Within r2SCAN, Ga₄As₃P (space group P4̄3m) is found to have a theoretical electronic band gap of 1.28 eV. In experiments on Ga4As3P (alloy, F-43m), the band gap is 1.72 eV (film, photoluminescence).

LaAuAl4Ge2 (space group R-3m) was studied in r2SCAN, where its theoretical electronic band gap equals 0.00 eV.

ZnNiYSi₂ (space group I4̄m2) was studied in PBEsol, where its theoretical electronic band gap equals 0.00 eV.

Within HSE06, NbTa₂B₃O₁₂ (space group I4₁/amd) is found to have a theoretical electronic band gap of 4.60 eV.

thiogallate-type cadmium aluminum sulfide was studied in HSE06, where its theoretical electronic band gap equals 3.94 eV. Experiment gives it an optical gap of 3.94 eV (assuming a direct transition, at 85 K, from optical transmittance and reflectance, on a single crystal).

iron monostannide (space group P4/mmm) was studied in r2SCAN, where its theoretical electronic band gap equals 0.00 eV. In experiments on FeSn (P6/mmm), the band gap is 0 eV (metallic, no gap).

manganese monoselenide (space group P6₃/mmc) was studied in HSE06, where its theoretical electronic band gap equals 2.76 eV. In the lab, MnSe (NaCl type, Fm-3m) shows a band gap of 2.5 eV.

Within HSE06, AgThNSe (space group P4/nmm) is found to have a theoretical electronic band gap of 1.68 eV.

Within HSE06, delafossite CuAlO2 (space group R-3m) is found to have a theoretical electronic band gap of 3.49 eV.

Within r2SCAN, Ru₇Zr₄As₆ (space group Im3̄m) is found to have a theoretical electronic band gap of 0.00 eV.

Within HSE06, molybdic anhydride (space group P6₃/m) is found to have a theoretical electronic band gap of 4.32 eV. Measurements on MoO3 (Pnma) find an optical gap of 3.05 eV.

Within HSE06, Bi₈Ni₅Th₆ (space group I4̄) is found to have a theoretical electronic band gap of 0.64 eV.

Within HSE06, arsenious sulfide (space group R3̄m) is found to have a theoretical electronic band gap of 1.28 eV. Measurements on As2S3 (monoclinic, P21/c) find a band gap of 2.5 eV.

Within r2SCAN, BaPbAl4O8 (space group P21) is found to have a theoretical electronic band gap of 4.46 eV.

Within r2SCAN+rVV10, Zn₂HgAg₂ (space group P4/mbm) is found to have a theoretical electronic band gap of 0.00 eV.

Within HSE06, SrGe7N10 (space group Pc) is found to have a theoretical electronic band gap of 3.71 eV.

SnMgAsP (space group I2₁2₁2₁) was studied in r2SCANh, where its theoretical electronic band gap equals 1.86 eV.

tetragonal copper cadmium germanium selenide was studied in HSE06, where its theoretical electronic band gap equals 0.85 eV. In the lab, Cu2CdGeSe4 (I-42m) shows a band gap of 1.14 eV (powder, external quantum efficiency edge).

Within DD-RSH-CAM with spin-orbit coupling, Ga₂Sc₂Sr₃BaO₁₀ (space group P2₁) is found to have a theoretical electronic band gap of 5.99 eV.

Within r2SCAN+rVV10, MgTeS₃ (space group R3c) is found to have a theoretical electronic band gap of 0.95 eV.

Within evGW0, AlZn₂O₂N (space group Cmc2₁) is found to have a theoretical electronic band gap of 4.18 eV.

Within HSE06, In₂CuAgS₄ (space group I4̄) is found to have a theoretical electronic band gap of 1.25 eV.

Within HSE06+D3, magnesium diiodide (space group Ibam) is found to have a theoretical electronic band gap of 4.55 eV.

karrooite (magnesium dititanate) was studied in HSE06, where its theoretical electronic band gap equals 4.49 eV. Measurements on it find a band gap of 3.4 eV (pseudobrookite).